First-principles data

According to r2SCAN meta-GGA, α-zirconium(0001) (P6₃/mmc) (15.5 Å film) (remark: doubtful: it includes the strain energy of another functional's geometry) has a surface energy of 1.76 J m⁻². In the lab, Zr (α (hcp), P63/mmc) shows a mean surface energy of 1.9 J/m². According to PET-MAD-S 1.6 (machine-learned potential), a neutral Mo-on-Te antisite (Mo_Te) in trigonal TaMoSe₃Te (P3m1) (24-atom cell, from the pure elements) (remark: doubtful: it includes the strain energy of another functional's geometry) has a ΔE_f of 3.10 eV. At the DFT (PBE) level, the (11-20) surface of Cd2SeTe (P3m1) (9.1 Å film) shows a calculated energy band gap of 1.47 eV. At the HSEsol level, bixbyite lanthanum oxide shows a calculated largest E_g near the Fermi energy of 4.799 eV and a calculated energy gap between occupied and unoccupied states of 4.799 eV. In the lab, La2O3 (C-form, Ia-3) shows an optical gap of 5.6 eV (film, onset of strong absorption, UV absorption edge). At the HSE06 hybrid DFT level, a 2D form of monoclinic BiSb₃Te₆ (Cm) (1 layer) shows a calculated energy band gap of 1.12 eV. As measured, bulk BiSb3Te6 (alloy, R-3m) has a band gap of 0.17 eV (FTIR absorption edge). According to DFT (PBEsol), Ni3PdGe2Si2 (Pm) has a Ni–neighbour distance averaged over the 10 closest atoms of 2.542 Å and a Pd–neighbour distance averaged over the 10 closest atoms of 2.596 Å. According to r2SCAN meta-GGA, orthorhombic ordered Hf₀.₂₅Zr₀.₅Ti₀.₂₅O₂ (Amm2) (remark: doubtful) has an electron band mass of 2.64 m0. At the DFT (PBEsol) level, orthorhombic ZrMoIr₂Si₂ (zirconium molybdenum iridium silicide) (Pmc2₁) shows a cell length a of 3.849 Å, a b lattice parameter of 7.247 Å, a lattice parameter c of 6.387 Å, a density of 11.70 g/cm^3, an average nearest-neighbor distance of 2.473 Å and a shortest nearest-neighbor distance of 2.348 Å. At the DFT (PBEsol) level, trigonal ordered W₀.₅Mo₀.₅N (P3m1) shows a lowest optical phonon frequency at Γ (imaginary shown as negative) of 92.45 cm-1. According to DFT (PBE), a (100) film of HfO2 (about 9 Å thick, with Sn for the outermost Hf) has a CBM depth below vacuum of 4.93 eV. According to HSEsol, a neutral vacant Mg site (Va_Mg) in rhombohedral ordered Mg₀.₅Zn₀.₅O (R3m) (28-atom cell) has a calculated largest E_g near the Fermi energy of 2.552 eV, a calculated energy gap between occupied and unoccupied states of 0.000 eV, a net spin magnetic moment per cell of 2 μB and a maximum local spin moment of 0.578 μB. Experimentally, Mg0.5Zn0.5O (alloy) has a band gap of 4.5 eV (film). According to DFT-LDA, φ-AgIn₂(101) (11.1 Å film) has an E_vac − E_F of 4.28 eV. According to DFT (PBEsol), perovskite rubidium manganese fluoride (Pm3̄m) (remark: not the ground state) has an average volume per atom of 15.2 Å³/atom. According to DFT (PBEsol), cubic La-In compound LaIn₃(111) (Pm3̄m) (8.2 Å film) has an average nearest-neighbor distance of 3.194 Å, a separation of the film's two opposite outermost atomic planes of 5.391 Å and a shortest nearest-neighbor distance of 3.112 Å. At the DFT (PBEsol) level, orthorhombic Ga₂AsCl(100) (Pmn2₁) (8.0 Å film) shows a surface energy of 0.21 J m⁻². According to rVV10, the (100) facet of tetragonal Ba₂SnPbO₆ (barium tin lead oxide) (I4/m) (11.8 Å film) has a CBM depth below vacuum of 5.81 eV. At the SevenNet-0+D3(BJ) (machine-learned potential) level, the (0001) facet of hexagonal NaMo₃Se₃ (sodium molybdenum selenide) (P6₃/m) (6.8 Å film) shows a surface energy of 1.16 J m⁻². According to PW91, the (010) facet of orthorhombic YScInN₃ (yttrium scandium indium nitride) (Imm2) (4.7 Å film) (remark: doubtful: it includes the strain energy of another functional's geometry) has a surface energy of 0.90 J m⁻². At the PBE+D3 level, Sb substituting for Si (site 3 of 3) in SiO2 (C2) (1 in 8) shows a net spin magnetic moment per cell of 1 μB and a maximum local spin moment of 0.221 μB. At the DFT (PBE) level, rock-salt indium phosphide(110) (Fm3̄m) (7.8 Å film) shows an average nearest-neighbor distance of 2.642 Å, a separation of the film's two opposite outermost atomic planes of 5.993 Å and a shortest nearest-neighbor distance of 2.637 Å. According to GW (G₀W₀@PBE), monoclinic ordered Sc₀.₅Al₀.₅BN₂ (Pm) has a calculated energy band gap of 3.27 eV. According to DFT-LDA, a 2D form of rhombohedral antimony telluride (Sb₂Te₃) (R3̄m) (3 layers) has a CBM depth below vacuum of 4.65 eV. At the PET-OMat-S (machine-learned potential) level, a neutral Ti-on-Ta antisite (Ti_Ta) in tetragonal TiTa₂N₃ (titanium tantalum nitride) (I4/mmm) (30-atom cell, from the pure elements) shows a ΔE_f of -1.82 eV. At the PET-MAD-S 1.6 (machine-learned potential) level, tetragonal ordered Na₀.₇₅Li₀.₂₅GaS₂ (P4̄) shows a Voigt–Reuss–Hill shear modulus of 12.28 GPa, a VRH Young's modulus of 33.29 GPa, a frequency of the highest optical mode at Γ in the computed cell of 372.3 cm-1, a polycrystalline Poisson's ratio ν (Hill average) of 0.355, a polycrystalline longitudinal sound velocity of 4.388 km s⁻¹ and a transverse acoustic velocity v_T in polycrystalline form of 2.080 km s⁻¹.